Benchmark for perovskite CaMnO3 (Pnma)

Néel temperature
- calculated, r²SCAN+U fit to orders, Monte Carlo: 48 K
- calculated, r²SCAN+U: 48 K
- lab: 120 K
- lab: 125 K (perovskite, approximate, G-type order)

Lattice thermal conductivity at 300 K
- calculated, r²SCAN+U: 8.8 W/(m K)
- lab: 3.5 W/(m K) (thermal conductivity, orthorhombic perovskite, undoped, approximate)
- lab: 4.15 W/(m K) (thermal conductivity, 295 K)

Bulk modulus
- calculated, r2SCAN meta-GGA: 199 GPa
- calculated, r²SCAN+U: 194 GPa
- calculated, r²SCAN+U+rVV10: 198 GPa
- lab: 195 GPa (orthorhombic perovskite, 300 K, synchrotron powder XRD in diamond anvil cell)
- lab: 154.4 GPa (orthorhombic perovskite, powder, energy-dispersive XRD under pressure)
- lab: 173.4 GPa (orthorhombic perovskite, powder, synchrotron XRD in diamond anvil cell)
- lab: 171 GPa (orthorhombic perovskite, powder, angle-dispersive XRD under pressure)

Band gap
- calculated, r²SCANh: 2.40 eV
- calculated, DFT (PBE): 0.77 eV
- calculated, r2SCAN meta-GGA: 1.38 eV
- calculated, r²SCAN+U+rVV10: 1.30 eV
- calculated, LAK: 1.63 eV
- calculated, DFT-LDA: 0.59 eV
- calculated, HSE06 hybrid DFT: 2.59 eV
- calculated, GW (G0W0@r²SCAN): 2.27 eV
- calculated, SCAN: 1.66 eV
- calculated, r²SCAN+U: 1.56 eV
- calculated, r²SCAN+rVV10: 1.40 eV
- lab: 1.55 eV (optical gap, at room temperature, from the onset of optical conductivity)

Static dielectric constant
- calculated, r²SCAN+U and HSE06: 36.1
- calculated, r²SCAN, with HSE06's ε∞: 41.3
- lab: 40 (polycrystal, ac impedance)